DFT results

Q: What does rev-vdW-DF2 give for trigonal Zr₂HfS₂Se₄ (P3m1)?
A: The volume is 24.1 Å^3/atom.

Q: What does PET-MAD-S 1.6 (machine-learned potential) give for orthorhombic MoW₂Ta₃ (Cmmm) (+1% biaxial strain in the (100) plane)?
A: The volume is 17.0 Å^3/atom.

Q: What does PBEsol give for hexagonal GaW₃C₂ (P6₃/mmc)?
A: The volume is 12.2 Å^3/atom.

Task: estimate the r2SCAN result for monoclinic SnY₂GeO₇ (Cm).
Answer: volume 14.9 Å^3/atom

Task: estimate the r²SCAN+D3(BJ) result for trigonal Ga₃Se₂S (P3m1).
Answer: volume 23.4 Å^3/atom

Task: estimate the r2SCAN result for monoclinic Zn₄SSe₃ (Pc).
Answer: volume 21.9 Å^3/atom

Task: estimate the r²SCAN+D3(BJ) result for monoclinic IrZrSr₂O₆ (C2/m).
Answer: volume 12.9 Å^3/atom

Q: What does r2SCAN give for trigonal Sn₂In₃Ag₄Sb (P3m1)?
A: The volume is 24.1 Å^3/atom.

Task: estimate the rVV10 result for triclinic AgSb₂Br₁₂ (P1̄) (-1.2% biaxial strain in the (001) plane).
Answer: volume 30.4 Å^3/atom

Task: estimate the LDA result for ikunolite (Bi4S3) (R-3m).
Answer: volume 27.0 Å^3/atom
As measured, it has a volume of 27.83 Å³/atom (diffraction).

Task: estimate the r²SCAN+D3(BJ) result for orthorhombic CH₄N₂Te (Pnma).
Answer: volume 13.6 Å^3/atom

Task: estimate the r2SCAN result for trigonal In₂V₃TiGe₂ (P3m1).
Answer: volume 17.7 Å^3/atom

Q: What does PET-MAD-S 1.6 (machine-learned potential) give for CaLaSe2 (P4/mmm) (+1.5% biaxial strain in the (001) plane)?
A: The volume is 28.1 Å^3/atom.

Q: What does PBEsol give for orthorhombic TaP (tantalum phosphide) (Cmcm)?
A: The volume is 14.9 Å^3/atom.

Q: What does PBEsol give for tetragonal GaAgCuBO₄ (I4̄)?
A: The volume is 10.3 Å^3/atom.

Q: What does r2SCAN give for rhombohedral AgNCO (R3m)?
A: The volume is 14.9 Å^3/atom.

Task: estimate the PBEsol result for tetragonal CdPb₂O₃ (I4/mmm).
Answer: volume 16.7 Å^3/atom

Task: estimate the HSE06 result for tetragonal GaKSe₂ (I4̄2d).
Answer: volume 29.4 Å^3/atom

Task: estimate the PBEsol result for orthorhombic Zn₄CoMn (Immm).
Answer: volume 12.7 Å^3/atom

Q: What does MACE-MPA-0 (machine-learned potential) give for tetragonal Ni₄LaCaGe₄ (P4/mmm)?
A: The volume is 17.2 Å^3/atom.

Q: What does SevenNet-l3i5 (machine-learned potential) give for rhombohedral MnSe (manganese(II) selenide) (R3̄m)?
A: The volume is 19.8 Å^3/atom.
In the lab, MnSe (P63mc) shows a volume of 24.70 Å³/atom (diffraction).

Task: estimate the r2SCAN result for rutile germania (P4₂/mnm).
Answer: volume 9.3 Å^3/atom
In the lab, GeO2 (P42/mnm) shows a volume of 9.22 Å³/atom (diffraction).

Task: estimate the HISS result for hexagonal ScI₃ (scandium triiodide) (P6₃/m).
Answer: volume 46.5 Å^3/atom

Task: estimate the PBEsol result for hcp Ru (P63/mmc).
Answer: volume 13.3 Å^3/atom
As measured, it has a volume of 13.55 Å³/atom (diffraction).

Task: estimate the EAM (force field) result for hexagonal PtCoFe (P6₃/mmc) (at 4.5 GPa).
Answer: volume 11.6 Å^3/atom

Q: What does PBEsol give for monoclinic GaNbO₄ (gallium niobate) (C2/m)?
A: The volume is 12.5 Å^3/atom.
In experiments on GaNbO4 (C2), the volume is 12.59 Å³/atom (diffraction).

Task: estimate the PET-OMAD-S (machine-learned potential) result for tetragonal AuIr₂Zr (P4/mmm) (+1% uniaxial strain along [001]).
Answer: volume 15.9 Å^3/atom

Q: What does SevenNet-l3i5 (machine-learned potential) give for tetragonal W₃Zr₅ (P4/mmm) (remark: doubtful: it relaxed to a cell whose proportions differ from the given one's by over 8%)?
A: The volume is 20.3 Å^3/atom.

Q: What does r²SCAN+D3(BJ) give for C14H8S2 (P21/c) (at 8 GPa)?
A: The volume is 8.4 Å^3/atom.

Q: What does PBEsol give for SrEuPd2As2 (Imm2)?
A: The volume is 22.1 Å^3/atom.

Task: estimate the r2SCAN result for stannite ZnAg₂SiSe₄.
Answer: volume 24.1 Å^3/atom

Q: What does MACE-MPA-0 (machine-learned potential) give for fluorite-type lanthanum dihydride (Fm3̄m)?
A: The volume is 14.8 Å^3/atom.
In experiments on LaH2 (Fm-3m), the volume is 15.00 Å³/atom (diffraction).